Within GGA-PBEsol, Mn3IrRhSe8 in Cm (at 1 GPa) (remark: not the ground state) is found to have an atomic volume of 19.8 Å³ per atom. La3TiAl2O9 in P-3m1 (-1.5% biaxial strain in the (11-20) plane) was studied in r2SCAN meta-GGA, where its atomic volume equals 11.1 Å³ per atom. As measured, unstrained MgSiO3 (R-3) has a volume of 8.75 Å³/atom (diffraction). Within r2SCAN meta-GGA, ilmenite-type magnesium metasilicate (-1.5% biaxial strain parallel to (11-20)) is found to have an atomic volume of 8.6 Å³ per atom. Ti2VPtN in P4/mmm (-0.5% biaxial strain parallel to (110)) was studied in PET-OMAD-S (machine-learned potential), where its atomic volume equals 12.7 Å³ per atom. In the lab, PtSe2 (P-3m1) shows a volume of 20.18 Å³/atom (diffraction). PtSe2 in R-3m was studied in r²SCAN+rVV10, where its atomic volume equals 22.1 Å³ per atom. ordered PbMg0.5Zn0.5Se2 in Pmmm was studied in MACE-MPA-0 (machine-learned potential), where its atomic volume equals 25.6 Å³ per atom. Within GGA-PBEsol, ordered Hf0.75Zr0.25O2 in P-4m2 (-2% biaxial strain parallel to (110)) is found to have an atomic volume of 10.5 Å³ per atom. Experiment gives TiTe (P63/mmc) at ambient pressure a volume of 20.34 Å³/atom (diffraction). Within r²SCAN+D3(BJ)-ATM, NiAs-type TiTe in P63/mmc (at 4.5 GPa) is found to have an atomic volume of 20.0 Å³ per atom.